DFT results

Q: What does r2SCAN+rVV10 give for a freestanding sheet of Ge2Sb2Se5 (space group P-3m1) (1L)?
A: The formation energy from the elements is -0.20 eV per atom.

Task: estimate the SevenNet-0 (machine-learned potential) result for AlGaAsSb (space group R3m).
Answer: elastic stiffness coefficient c44 18.91 GPa, Poisson's ratio (Voigt–Reuss–Hill average) 0.320, empirical-model Hv 3.044 GPa, longitudinal acoustic velocity (polycrystalline average) 4.103 km/s, aggregate shear-wave velocity V_S 2.114 km/s and elastic Debye temperature θ_D 234.9 K

Q: What does DFT-PBE give for NaCl-type BaS (110) (film thickness 8.9 Å)?
A: The ionization potential (IP) is 3.76 eV.
As measured, BaS (cubic, Fm-3m) has an ionisation energy of 4.9 eV (298 K, photoelectric threshold).

Task: estimate the RPBE result for In2Sc3N5 (010) (space group Immm) (film thickness 4.6 Å).
Answer: CBM depth below vacuum 2.74 eV

Q: What does PBE+D3 give for Au (111) (film thickness 14.1 Å)?
A: The workfunction is 5.17 eV.
Measurements on it find a work function of 5.26 eV (fcc, single crystal, (111) face).

Q: What does DFT-r2SCAN give for the (101) surface of YB2C2 (space group P4/mbm) (5.8 Å film)?
A: The workfunction is 3.42 eV.

Task: estimate the DFT-PBE result for a neutral N vacancy (site 1 of 3) in Al3In2N5 (space group R-3m) (40-atom simulation cell, with respect to the elemental phases).
Answer: formation energy 2.65 eV

Task: estimate the DFT-r2SCAN result for vanadium on the W site in WO3 (space group Cmcm) (1 in every 8 substituted) (remark: doubtful: the cells may differ in a second way, such as a distortion that only some of them made, so their differences needn't come from the stated change).
Answer: calculated maximum gap around the Fermi energy 1.653 eV and calculated energy of the lowest unoccupied state relative to the highest occupied state 0.000 eV
In the lab, undoped WO3 (P21/c) shows a band gap of 2.7 eV.

Q: What does DFT (LDA) give for NiTi5BSi2 (space group Amm2)?
A: The formation energy from the elements is -0.68 eV per atom.

Task: estimate the RPBE result for AlScN2 (space group P4/mmm).
Answer: Hill shear modulus 158.1 GPa, Hill Young's modulus E_H 376.1 GPa, ΔE_mix vs. Fm-3m ScN and Fm-3m AlN 191.4 meV per atom, Poisson's ratio (Voigt–Reuss–Hill average) 0.190, longitudinal acoustic velocity (polycrystalline average) 10.17 km/s and aggregate shear-wave velocity V_S 6.296 km/s

Task: estimate the DFT-PBEsol result for LaLuO3 (space group P21/m).
Answer: formation energy from the elements -3.53 eV per atom

Q: What does PBE+D3(BJ) give for Al2GaPAs2 (010) (space group Imm2) (film thickness 18.0 Å)?
A: The CBM depth below vacuum is 4.25 eV.

Task: estimate the DFT-r2SCAN result for a neutral Cu vacancy in AlGaCu2O4 (space group P-3m1) (32-atom simulation cell, with respect to the elemental phases) (remark: doubtful: it includes the strain energy of another functional's geometry).
Answer: formation energy 1.34 eV

Task: estimate the HSE06@PBE result for Pt2HfSSe5 (space group Cm).
Answer: calculated minimum direct band gap 1.240 eV

Q: What does PBE+D3(BJ) give for a neutral Se vacancy (site 1 of 3) in Nb2W2S5Se3 (space group P3m1) (36-atom cell)?
A: The avg. 1NN radial relaxation around the defect (+ outward, − inward) is 0.151 angstrom and the maximum host-atom displacement is 0.397 angstrom.

Q: What does HSEsol give for Zn3MgO4 (space group R3m)?
A: The calculated bandgap is 2.71 eV.
Measurements on Mg0.25Zn0.75O (alloy, wurtzite, P63mc) find a band gap of 3.8 eV (film, 300 K, optical absorption).